- Sr2SiB2O7 (P21), no spin: DFT-r2SCAN average volume per atom 11 Å³ per atom
- ThScRu4 (F-43m): DFT-r2SCAN average volume per atom 18 Å³ per atom
- PrNi4B (P6/mmm): DFT-r2SCAN average volume per atom 13 Å³ per atom
- Ba6IrPt (R3): DFT-r2SCAN average volume per atom 51 Å³ per atom
- Ti2TaMoC4 (P2/m): DFT-PBEsol average volume per atom 10 Å³ per atom
- AuSbS2 (C2/c): DFT-r2SCAN average volume per atom 27 Å³ per atom
- SrNb2CN2 (P63/mmc): DFT-r2SCAN average volume per atom 13 Å³ per atom
- scheelite HfGeO4: r2SCAN+rVV10 average volume per atom 10 Å³ per atom; vs lab value: volume 10.34 Å³/atom (diffraction)
- Li2Pd3 (P63/mmc): DFT-r2SCAN average volume per atom 14 Å³ per atom
- B5CN4 (Pmma): DFT-r2SCAN average volume per atom 6 Å³ per atom
- 2H-LiNbS2: r2SCAN+rVV10 average volume per atom 16 Å³ per atom; vs lab value: volume 15.49 Å³/atom (diffraction)
- Cu3HfTa3O11 (R-3c): r2SCAN+U average volume per atom 12 Å³ per atom
- Hf(TeO3)2 (P21/c): r2SCAN+rVV10 average volume per atom 18 Å³ per atom
- CuHgCdInS4 (I-4): r2SCAN+rVV10 average volume per atom 23 Å³ per atom
- NbCo (Pm-3m): DFT-r2SCAN average volume per atom 15 Å³ per atom
- Hf4B2N3 (P-3m1): DFT-r2SCAN average volume per atom 11 Å³ per atom
- Ti2V2C3 (Cmmm): DFT-r2SCAN average volume per atom 11 Å³ per atom
- Mo2O5F2 (Cm): r2SCAN+rVV10 average volume per atom 13 Å³ per atom
- AlSi2C4P (I-42m): DFT-r2SCAN average volume per atom 10 Å³ per atom
- TmCuTe2 (P3m1): r2SCAN+rVV10 average volume per atom 27 Å³ per atom
- ScBeZn (P-6m2): DFT-r2SCAN average volume per atom 15 Å³ per atom
- Hf3Zr3N8 (Pmmn): DFT-HSE06 average volume per atom 12 Å³ per atom
- Cs5SnP3 (C2/m): DFT-r2SCAN average volume per atom 42 Å³ per atom
- Sc3C2O (P-3m1): DFT-r2SCAN average volume per atom 12 Å³ per atom